monoclinic RuCu (No. 12) by MACE-MPA-0 (machine-learned potential) => bulk modulus 194 GPa
monoclinic YSc4In3N8 (No. 6) by MACE-MPA-0 (machine-learned potential) => bulk modulus 169 GPa
rhombohedral BiSbSe3 (No. 160) by PBE+D3(BJ) => bulk modulus 40 GPa
hexagonal W2MoN3 (No. 187) by GGA-PBEsol => bulk modulus 387 GPa
B2 MnHg by GGA-PBEsol (remark: not the ground state; doubtful) => bulk modulus 93 GPa
cubic YVO3 (No. 221) by PET-OMat-S (machine-learned potential) => bulk modulus 171 GPa
trigonal Ni2AuInSb (No. 156) by MACE-MPA-0 (machine-learned potential) => bulk modulus 106 GPa
rock-salt SnSe (Fm-3m) by GGA-PBE => bulk modulus 48 GPa; vs expt.: SnSe (Pnma): bulk modulus = 31 GPa (isothermal)
trigonal BiAsTe2 (No. 156) by MACE-MPA-0+D3(BJ) (machine-learned potential) => bulk modulus 47 GPa
orthorhombic LiBiPCl (No. 31) by GGA-PBEsol => bulk modulus 30 GPa
monoclinic SnSiO3 (No. 8) by SevenNet-l3i5 (machine-learned potential) => bulk modulus 42 GPa
bcc Fe (No. 229) by MEAM (force field) => bulk modulus 173 GPa; vs expt.: bulk modulus = 168.3 GPa (300 K)
cubic MgSc2N2F2 (No. 216) by SevenNet-0 (machine-learned potential) => bulk modulus 96 GPa
trigonal CrVP2 (No. 164) by PET-OMat-S (machine-learned potential) => bulk modulus 176 GPa
MgZnSn2O6 (R3) by rigid-ion Morse (force field) => bulk modulus 149 GPa
AlMoN2 (P-3m1) by PET-OMat-S (machine-learned potential) => bulk modulus 289 GPa
monoclinic PtNi3Pd2Si2 (No. 6) by SevenNet-l3i5 (machine-learned potential) => bulk modulus 180 GPa
tetragonal Sr2NbTiO6 (No. 123) by GGA-PBEsol => bulk modulus 186 GPa
rhombohedral Na2Hf3Cl8 (No. 166) by SevenNet-0 (machine-learned potential) => bulk modulus 40 GPa
VFe3N (Pm-3m) by SevenNet-l3i5 (machine-learned potential) => bulk modulus 151 GPa
B2 PdAl by LDA => bulk modulus 184 GPa
rhombohedral Al6P5As (No. 146) by GFN1-xTB (tight binding) => bulk modulus 69 GPa
tetragonal Pb3GeSe4 (No. 123) by GFN1-xTB (tight binding) => bulk modulus 71 GPa
La5AlO9 (R3) by SevenNet-l3i5+D3(BJ) (machine-learned potential) => bulk modulus 101 GPa